We ran LDA on a sheet of TiSn3Se8 (on the lattice of ZrSn3Se8) and found that its density of states within about 0.2 eV of the Fermi energy is 0.182 states/eV per atom. We ran PET-OMat-S (machine-learned potential) on tetragonal Au8Rh (I4/mmm) and found that its Hill shear modulus is 17.39 GPa, its VRH-averaged elastic modulus E is 50.16 GPa, its single-crystal elastic constant C11 is 174.9 GPa, its single-crystal elastic constant C12 is 121.2 GPa, its single-crystal elastic constant C13 is 139.5 GPa and its single-crystal elastic constant C33 is 155.8 GPa. When rhombohedral GaCrB2O6 (R-3) (under uniaxial strain of +2.25% in the [0001] direction) is calculated with AK13, the highest spin moment of any atom is 2.963 μB. We ran LDA on tetragonal AlLaO (P4/nmm) (remark: doubtful: it includes the strain energy of another functional's geometry) and found that its ΔHf is -2.06 eV per atom. When VAgCd2 (P4/mmm) is calculated with PBEsol+DMFT, the theoretical Eg is 0.00 eV. When K2AuCuSe2 (C2/m) is calculated with MACE-MPA-0 (machine-learned potential), the volume is 32.6 A^3/atom. Experimentally, C14H24N2NiO15P4 (C2/c) at ambient pressure has a volume of 9.56 Å³/atom (293 K, diffraction). When monoclinic C14H24N2NiO15P4 (C2/c) (under an applied pressure of 1.5 GPa) is calculated with r2SCAN+rVV10, the volume is 8.7 A^3/atom. When monoclinic Mg6Te5Se (C2/m) is calculated with r2SCAN (remark: doubtful), the CBM effective mass is 0.24 m0. When orthorhombic MgRb2IBr3 (Immm) (under an applied pressure of 1.5 GPa) is calculated with r2SCAN, the theoretical minimum direct band gap is 4.568 eV. When ZrWCoSi2 (I-4m2) is calculated with PBEsol+SOC, the magnetization M is 0.23 μB/atom. When monoclinic LuLa5As6 (C2/m) is calculated with PBEsol, the volume is 27.5 A^3/atom. When ZnLi2SiTe4 (I-42m) is calculated with PBEsol (remark: without LO-TO splitting), the maximum zone-center phonon frequency (no LO-TO splitting) is 384 cm^-1. We ran HSE06 on monoclinic Bi2Ba6K3SbO3 (C2/m) and found that its theoretical Eg is 0.74 eV. Experiment gives SnCdCu2Te4 (tetragonal, I-42m) a density of 6.1318 g/cm³ (calculated from lattice parameters, X-ray diffraction). When orthorhombic SnCdCu2Te4 (Aem2) is calculated with r2SCAN, the mass density is 5.926 g/cm3, the mean NN distance is 2.621 Å, the a is 8.877 Å, the lattice constant b is 8.857 Å and the c-axis length is 12.38 Å. When monoclinic RuGe (C2/m) (under uniaxial strain of -2% in the [001] direction) is calculated with PBEsol, the d_max from Ru to its first coordination shell is 2.896 Å. When Cu2Ge (P4/nmm) is calculated with SevenNet-l3i5 (machine-learned potential), the total energy with respect to the Fm-3m structure is -104.9 meV/atom. When tetragonal CdPb6S7 (I4/mmm) is calculated with r2SCAN, the ΔHf is -0.67 eV per atom. When tetragonal Al2GeO2 (I4/mmm) is calculated with PBEsol, the density of states within about 0.2 eV of the Fermi energy is 0.319 states/eV per atom. We ran r2SCAN on AsTe (Fm-3m) and found that its volume is 25.7 A^3/atom. When VGe2 (P6222) is calculated with PBEsol (remark: doubtful: the average over energy may be far from the value at the Fermi level itself, and can even change the other way), the density of states within about 0.2 eV of the Fermi energy is 0.625 states/eV per atom. When orthorhombic ordered Mg0.2Cd0.2Zn0.6Se (Imm2) is calculated with HSE06, the theoretical minimum direct band gap is 2.253 eV. When monoclinic C6H4BClF3PO2 (C2/c) is calculated with rVV10, the lowest zone-center optical phonon frequency (negative if imaginary) is 11.61 cm^-1. When hexagonal NiFe3 (P63/mmc) (under an applied pressure of 8 GPa) is calculated with PBEsol+DMFT, the maximum long-time d-shell magnetic moment in the paramagnetic phase is 0.881 μB, the highest instantaneous on-site magnetic moment of the d electrons is 1.975 μB and the quasiparticle mass enhancement is 2.163. When triclinic PBr2 (P-1) is calculated with vdW-DF-C09, the theoretical Eg is 1.48 eV.